When unstrained KMgAs (P4/nmm) is measured, a = 4.546, c = 7.716 Å.
Task: estimate the PBE result for KMgAs [P4/nmm, No. 129] (+3% (100) biaxial strain).
Answer: cell length c 8.105 angstrom, density 2.651 g/cm³, ⟨d$_{NN}$⟩ 2.992 angstrom, smallest first-neighbour distance of potassium 3.528 angstrom, longest K bond length in the first coordination shell 3.760 angstrom and strain along the (100) plane normal -0.913 %

Q: What does r2SCAN give for Sn$_{5}$Cu$_{3}$O$_{8}$ [P4mm, No. 99]?
A: The density of states within about 0.4 eV of the Fermi energy is 0.315 states/eV per atom.

Experiment gives unstrained SiC (P3m1) a volume of 10.35 Å³/atom (diffraction).
Q: What does Tersoff (force field) give for 14H-SiC [P3m1, No. 156] (+3% (0001) biaxial strain)?
A: The mean atomic volume is 10.6 Å^3/atom.

As measured, Te (P3121) has a volume of 34.00 Å³/atom (diffraction).
Q: What does r2SCAN give for trigonal Te [P3$_{1}$21, No. 152]?
A: The mean atomic volume is 36.0 Å^3/atom.

Task: estimate the PBE result for Pb3Sn2Se2Te3 [I4mm] (+3% uniaxial strain along [110]).
Answer: E(ε) − E(0) 8.364 meV per atom and uniaxial stress (tension positive) 2.597 GPa

Task: estimate the PBEsol result for Co$_{3}$Ge$_{2}$S$_{2}$ [R$\bar{3}$m, No. 166] (uniaxial strain ∥ [0001]: -2.4%).
Answer: lattice constant a 5.136 angstrom, cell length c 12.00 angstrom, density 7.015 g/cm³, ⟨d$_{NN}$⟩ 2.218 angstrom, smallest first-neighbour distance of cobalt 2.106 angstrom and longest Co bond length in the first coordination shell 2.106 angstrom

As measured, unstrained PtCu3 (ordered L1_2, Pm-3m) has a band gap of 0 eV (metallic, no gap).
Task: estimate the revPBE result for L12 PtCu$_{3}$ (constrained to the PtNi$_{3}$ lattice).
Answer: theoretical bandgap energy 0.00 eV

Task: estimate the PBEsol+D3(BJ) result for ordered Mg$_{0.5}$Zn$_{0.5}$O [R3m, No. 160] (+1.2% (0001) biaxial strain) (remark: doubtful).
Answer: hole conductivity effective mass (directional harmonic mean) 0.692 m_e

Task: estimate the MACE-MPA-0 (machine-learned potential) result for HfZrSi2S8 [I-4m2].
Answer: G$_{VRH}$ 28.46 GPa, aggregate Young's modulus Y (VRH) 75.47 GPa, elastic constant C$_{11}$ 104.2 GPa, elastic constant C$_{12}$ 30.19 GPa, elastic constant C$_{13}$ 64.83 GPa and elastic constant C$_{33}$ 167.5 GPa

Q: What does MACE-MPA-0 (machine-learned potential) give for Pb4Sn3Se7 [R-3m]?
A: The K$_{0}$ is 45 GPa.

Q: What does PBE+D3(BJ) give for BiTaS$_{2}$Se$_{2}$ [P3m1, No. 156]?
A: The K$_{0}$ is 40 GPa.

Experiment gives SiO2 (amorphous) an electron mass of 0.5 m_e (film, tunnelling effective mass, thermally grown thin oxide, Fowler-Nordheim tunnelling).
Task: estimate the PBE result for SiO2 [C2/c] (-3% uniaxial strain along [001]).
Answer: electron band mass 0.54 m_e